Calculated properties

| Crystal | Symmetry | Method | V/N [Å³ per atom] | measured |
|---|---|---|---|---|
| Sn3MoF9 | Cc | r2SCAN+U | 19.9 | - |
| Zn6AuTi5 | Immm | r²SCAN | 15.4 | - |
| InSeCl (indium selenide chloride) | P2_1/c | r2SCAN+rVV10 | 26.5 | - |
| InZr4GeN2 | P-6m2 | r²SCAN | 16.7 | - |
| PdS2O5 | Cmcm | r2SCAN+rVV10 | 14.2 | - |
| Ti5CrRu4 | P4/mmm | r²SCAN | 14.4 | - |
| Ag5La6 | Immm | r²SCAN | 29.4 | - |
| MgZr2Al | P4/mmm | r²SCAN | 20.9 | - |
| Zn13Fe | C2/m | r²SCAN | 14.1 | volume 14.66 Å³/atom (293 K, diffraction) |
| Ta5MgC6 | C2/m | r²SCAN | 11.1 | - |
| RuNi2Nb2 | P4/mbm | r²SCAN | 14.1 | - |
| Ba2GaSe4 | P21/c | r2SCAN+rVV10 | 30.4 | - |
| RbMnNpS4 | P21/m | r2SCAN+rVV10 | 24.7 | - |
| PtNi3La4 | Pmm2 | r²SCAN | 23.4 | - |
| ZnRu2NiSc4 | R-3m | r²SCAN | 16.5 | - |
| Pd8Sn2Sb | Immm | r²SCAN | 16.9 | - |
| VNCl4 | P-1 | r2SCAN+U+rVV10 | 22.4 | - |
| CsYPtTe3 | P21/m | r2SCAN+rVV10 | 34.5 | - |
| PdCoSr2N | P4/mmm | r²SCAN | 20.5 | - |
| Ga4Ni2CoY | R-3m | r²SCAN | 15.1 | - |
| Ir3WY2 | P6_3/mmc | r²SCAN | 18.3 | - |
| AlGaY4O | Cmcm | r²SCAN | 23.6 | - |
| Be2Cs3F8 | R-3m | r²SCAN | 18.2 | - |
| SnAgLa2 | P4/mmm | r²SCAN | 29.6 | - |